Simulation summary

Formula  Space group  Case  Theory  Remark  Result  experimental value
lanthanum cobalt hydride LaCo2H6  Cmmm  -  r²SCAN  -  calculated density 5.66 g/cc; energy above the convex hull of competing phases 53 meV/atom; cohesive energy Ec 3.41 eV atom⁻¹  -
TbCoSn2  P21/m  -  r²SCAN  4f moments left out  net magnetization 0.00 μB/atom  -
Bi2VO5  C2/c  -  r2SCAN+U  -  volume per atom 15.1 Å^3/atom  -
lithium lanthanum nickel oxide LiLa4NiO8  Cmmm  (110) facet  r²SCAN  -  ionization potential 3.41 eV  -
scandium carbide Sc4C3  I-43d  -  r²SCAN  -  formation energy -0.64 eV atom⁻¹  -
Fe3Ni4Al intermetallic  I4/mmm  -  r²SCAN  -  magnetization μ_0M (r2SCAN) 1.41 T; self-consistent anisotropy field Ba at the r2SCAN level -1.33 T; upper bound on (BH)_max from self-consistent r2SCAN 0 kJ/m³; magnetic hardness parameter κ (self-consistent r2SCAN) 0.00  -
delafossite AgAlO2  R-3m  -  r²SCAN  -  volume per atom 11.0 Å^3/atom  AgAlO2 (P63/mmc): volume = 11.09 Å³/atom (diffraction)
erbium lead hydride ErPbH  P4/nmm  -  r2SCAN+rVV10  -  calculated density 11.11 g/cc; energy above the convex hull of competing phases 130 meV/atom; density of states at the Fermi level 0.39 per eV per atom  -
MgRh8Sn2 intermetallic  Immm  -  r²SCAN  -  volume per atom 15.7 Å^3/atom  -
strontium niobium oxide Sr4Nb3O10  I4/mmm  -  r²SCAN  -  modulus of elasticity in shear 78 GPa; elastic modulus 202 GPa  -
Sc4Co4Ge7  I4/mmm  -  r²SCAN  -  largest local moment 0.77 Bohr magnetons; magnetization 0.00 T; Fermi-level spin polarization magnitude 0.00 %; energy of the lowest non-ferromagnetic order relative to the ferromagnetic state -10 meV per magnetic atom  -
vacancy-ordered double perovskite Cl6Cs2W  Fm-3m  -  r²SCAN  the magnetic order is undecided  largest local moment 1.19 Bohr magnetons; magnetization 0.00 T; energy of the lowest non-ferromagnetic order relative to the ferromagnetic state 0.0 meV per magnetic atom  -